Calculated properties

CaMgYWO6 (Cm) | PBEsol (remark: without LO-TO splitting) | top zone-centre optical mode: 760 cm⁻¹
Li2ScGaTe4 (I-4) | PBEsol (remark: without LO-TO splitting) | top zone-centre optical mode: 308 cm⁻¹
orthorhombic Sb2Se3 (Pnma), -3% biaxial strain in the (010) plane | HSE06+D3 (remark: without LO-TO splitting) | top zone-centre optical mode: 237 cm⁻¹ [observed: unstrained Sb2Se3 (orthorhombic Pbnm, Pnma): highest zone-centre phonon 213.3 cm⁻¹ (single crystal, Raman spectroscopy)]
V3W5 (Im-3m) | PET-MAD-S 1.6 (machine-learned potential) (remark: without LO-TO splitting) | top zone-centre optical mode: 271 cm⁻¹